Within mBEEF, BaPd2Ge in P63/mmc, No. 194 is found to have a density of states within about 0.4 eV of the Fermi energy of 0.523 states/eV per atom.

A neutral germanium-on-palladium antisite (site 1 of 5) in Pd12Ag3Ge in P4/mmm, No. 123 (supercell size: 32 atoms) was studied in TM, where its density of states within about 0.4 eV of the Fermi energy equals 0.815 states/eV per atom.

Within PBEsol+U, a neutral Cu-on-Au antisite in GdAuCu4 in F-43m (24-atom cell) is found to have a density of states within about 0.4 eV of the Fermi energy of 0.462 states/eV per atom, a spin polarization near E_F of -3.34 %, a total magnetic moment per cell of 29 Bohr magnetons and a maximum spin magnetic moment on a single atom of 6.917 Bohr magnetons.

Within r2SCAN+SOC, a neutral Ba-on-Ca antisite in Ba2SrCa in F-43m (32-atom cell) is found to have a density of states within about 0.4 eV of the Fermi energy of 1.383 states/eV per atom.

CaYSe2 in P4/mmm was studied in DFT-LDA, where its density of states within about 0.4 eV of the Fermi energy equals 0.311 states/eV per atom.

Within HSE, a neutral rhodium vacancy in Mg3TiRh4 in P4/mmm, No. 123 (supercell size: 32 atoms) is found to have a density of states within about 0.4 eV of the Fermi energy of 0.296 states/eV per atom.

B19 VPt was studied in MS0, where its density of states within about 0.4 eV of the Fermi energy equals 0.967 states/eV per atom.

Within rVV10, Cl substituting for Se (site 4 of 4) in Ta2CrSe4Te2 in P3m1 (25% Cl) (remark: not the ground state; doubtful) is found to have a density of states within about 0.4 eV of the Fermi energy of 0.454 states/eV per atom.

CaFe2Al3 in Cmcm was studied in HSE, where its density of states within about 0.4 eV of the Fermi energy equals 0.317 states/eV per atom, its spin polarization near E_F equals -0.16 % and its maximum spin magnetic moment on a single atom equals 2.642 Bohr magnetons.

Within HSE, CaAuZnGa2 in Imm2, No. 44 is found to have a density of states within about 0.4 eV of the Fermi energy of 0.319 states/eV per atom.

Within r²SCAN, IrSn in P-3m1, No. 164 is found to have a density of states within about 0.4 eV of the Fermi energy of 0.387 states/eV per atom.

Within DFT-LDA, an arsenic-for-silicon substitution (next to 1 C) in Si3C in P-3m1, No. 164 (As doping level: 4.17%) is found to have a density of states within about 0.4 eV of the Fermi energy of 0.233 states/eV per atom.

Within r2SCAN+rVV10, a gold-for-copper substitution (next to 3 In and 6 Y) in YCuIn in P31m, No. 157 (substitution level 1/9) is found to have a density of states within about 0.4 eV of the Fermi energy of 0.408 states/eV per atom.

Within vdW-DF-cx, Al substituting for In in Ni3In in P63/mmc (1 in 6) is found to have a density of states within about 0.4 eV of the Fermi energy of 1.190 states/eV per atom, a spin polarization near E_F of -16.20 % and a maximum spin magnetic moment on a single atom of 0.155 Bohr magnetons.

Nb2B3 in Cmcm was studied in GGA-PBEsol, where its density of states within about 0.4 eV of the Fermi energy equals 0.280 states/eV per atom.

Within r²SCAN, TaMnFe2Co4As4 in Pm is found to have a density of states within about 0.4 eV of the Fermi energy of 0.512 states/eV per atom, a spin polarization near E_F of -9.73 %, a maximum spin magnetic moment on a single atom of 3.715 Bohr magnetons and an enthalpy of mixing ΔH_mix from the Pmc21 end members MnFeCo2As2 and TaFeCo2As2 of 1.858 meV/atom.

Within DFT-LDA, a neutral Si vacancy (site 9 of 15) in SnSi15 in P3m1 (64-atom cell) is found to have a density of states within about 0.4 eV of the Fermi energy of 0.114 states/eV per atom.

YCu4Ga8 in C2/m was studied in HSE03, where its density of states within about 0.4 eV of the Fermi energy equals 0.254 states/eV per atom.

Within r²SCAN, a neutral barium-on-lanthanum antisite (site 1 of 2) in BaLa5S8 in I-4, No. 82 (supercell size: 28 atoms) is found to have a density of states within about 0.4 eV of the Fermi energy of 0.558 states/eV per atom.

A neutral yttrium-on-tin antisite (12-fold site) in Y2Sn3Sb in I41/amd, No. 141 (supercell size: 24 atoms) was studied in DFT-LDA, where its density of states within about 0.4 eV of the Fermi energy equals 0.484 states/eV per atom.

Within r2SCAN-L, Ni3CuAl4 in Pmmm, No. 47 is found to have a density of states within about 0.4 eV of the Fermi energy of 0.340 states/eV per atom.

A neutral Sn vacancy in Ti6Sn2O in Fm-3m (36-atom cell) was studied in HSE, where its density of states within about 0.4 eV of the Fermi energy equals 0.679 states/eV per atom.

A neutral antimony vacancy in Ti6CSb2 in P-62m, No. 189 (supercell size: 27 atoms) was studied in optPBE-vdW, where its density of states within about 0.4 eV of the Fermi energy equals 0.907 states/eV per atom.

Within GGA-PBEsol, Sr2FeO3Cl in P4/nmm, No. 129 is found to have a density of states within about 0.4 eV of the Fermi energy of 0.381 states/eV per atom, a spin polarization near E_F of -74.19 % and a maximum spin magnetic moment on a single atom of 3.495 Bohr magnetons. Experimentally, it has an ordered moment of 3.93 μB (for Fe, at 4 K, by neutron diffraction, on a powder).